Computed values

cubic vacancy-ordered double perovskite Rb₂SnI₆ by PET-MAD-S 1.6 (machine-learned potential) → volume 43.4 Å³/atom [lab value: volume = 43.36 Å³/atom (diffraction)]
rock-salt SnSe(001) surface [Fm3̄m, cubic], 6.0 Å film by r²SCAN (remark: doubtful: it includes the strain energy of another functional's geometry) → surface energy 0.09 J/m2